Computed values

PdPt2NiSi4 in #6, pressure: 2 GPa by r²SCAN => volume 14.1 Å3/atom
BiSb3Te6, sheet by HSE06@PBE => computed direct gap Eg,dir 1.270 eV
CoPd in #59, +1.5% biaxial (010) strain at constant perpendicular cell length by GGA-PBEsol => electronic density of states near the Fermi level (within about 0.2 eV) 1.146 states/eV per atom, degree of spin polarisation around EF -76.68 %, maximum spin magnetic moment on a single atom 1.870 μ_B, half-trace of the in-plane stress tensor (compression negative) 5.819 GPa [expt.: unstrained CoPd (alloy, Fm-3m): ordered moment = 2 μB (for Co, neutron diffuse scattering)]
Zr4Se7S, free-standing 2D crystal by GFN1-xTB (tight binding) => computed direct gap Eg,dir 0.720 eV